Computed values

Within LDA, the (100) surface plane of PtK2As2 [Cmcm, no. 63] (thickness t = 6.3 Å) is found to have a theoretical smallest direct gap of 0.668 eV. Within rev-vdW-DF2, the (11-20) surface plane of RhKRb2Cl6 [P-3m1, no. 164] (thickness t = 10.5 Å) is found to have a theoretical smallest direct gap of 1.184 eV. The (100) surface plane of GaCsSe2 [C2/c, no. 15] (thickness t = 10.5 Å) was studied in vdW-DF3-opt2, where its theoretical smallest direct gap equals 1.856 eV. A slab cut parallel to the (100) plane of SrS3 (roughly 13 Å in thickness, outermost S sites occupied by O) was studied in sX-LDA (remark: doubtful: the cells may differ in a second way, such as a distortion that only some of them made, so their differences needn't come from the stated change), where its theoretical smallest direct gap equals 2.511 eV. The (100) surface plane of PdCaBN [P4/nmm, no. 129] (thickness t = 9.3 Å) was studied in HISS, where its theoretical smallest direct gap equals 0.562 eV. A (010) film of Cu2SnS3 (about 11 Å thick (on the ordered crystal's own axes)) was studied in rev-vdW-DF2 (remark: doubtful: the gap is so narrow that the bands may be crossed or inverted), where its theoretical smallest direct gap equals 0.029 eV. Within HSEsol+SOC, the (100) surface plane of WTi2CaO8 [C2/m, no. 12] (thickness t = 10.5 Å) is found to have a theoretical smallest direct gap of 3.321 eV. Within rev-vdW-DF2, the (100) surface plane of ZnCdSe2 [Pmn21, no. 31] (thickness t = 4.1 Å) is found to have a theoretical smallest direct gap of 2.239 eV. Experimentally, bulk ZnCdSe2 (alloy, F-43m) has a band gap of 2.1 eV (experimental value quoted from Adachi's 2009 compilation). The (001) surface plane of IrPTe [Pbca, no. 61] (thickness t = 18.3 Å) was studied in rev-vdW-DF2, where its theoretical smallest direct gap equals 0.739 eV. The (11-20) surface of Sr2ScBiO6 [R-3] (8.7 Å film) was studied in r²SCAN, where its theoretical smallest direct gap equals 1.514 eV. Within HSE, the (110) surface of Si2C [I41/amd] (4.6 Å film) is found to have a theoretical smallest direct gap of 0.710 eV. Within HSE, InSiO3 [P-31m, no. 162] is found to have a theoretical smallest direct gap of 4.373 eV.